Mg2Ir5BeB2 in P4/mbm by PBEsol, at 300 K with vibrations => PBEsol volume at 300 K including vibrational effects 12.21 A^3/atom
B2 YbAg by PBEsol, at 300 K with vibrations => PBEsol volume at 300 K including vibrational effects 23.25 A^3/atom; vs experiment: volume 24.89 Å³/atom (diffraction)